DFT results

In the lab, SrSiO3 (C2/c) shows a volume of 14.92 Å³/atom (293 K, diffraction). α-SrSiO3 was studied in r2SCAN+rVV10, where its atomic volume equals 14.7 Å3/atom.